DFT results

| formula | space group | theory | result | experiment |
|---|---|---|---|---|
| CsSmGeSe4 | P2_12_12_1 | r²SCAN+D3 | E_form -1.37 eV atom⁻¹ | - |
| Pt2Al3 | P-3m1 | PET-MAD (a learned potential that was trained on r²SCAN), at its own relaxed structure and not DFT's | E_form -1.07 eV atom⁻¹ | formation enthalpy = -475 kJ/mol (quoted from the de Boer and Pretorius compilations) |
| Ba4Ge3S9Cl2 | P6_3 | PBE0 | E_form -1.55 eV atom⁻¹ | - |
| K2CuNbS4 | Fddd | BEEF-vdW | V/N 27.8 Å³ per atom | volume = 26.50 Å³/atom (diffraction) |
| C15 TaCo2 | Fd-3m | DFT-PBEsol | V/N 12.2 Å³ per atom | volume = 12.59 Å³/atom (diffraction) |
| CsCl-type TlCl | - | DFT-PBE | V/N 29.7 Å³ per atom | volume = 29.68 Å³/atom (diffraction) |
| Sc2Co | I4/mcm | revPBE+D3 | E_form -0.26 eV atom⁻¹ | formation enthalpy = -80.09 kJ/mol (powder, direct synthesis calorimetry) |
| rock-salt BaSe | Fm-3m | revTPSS | bulk modulus K 38 GPa | bulk modulus = 39.6 GPa (298 K, isothermal) |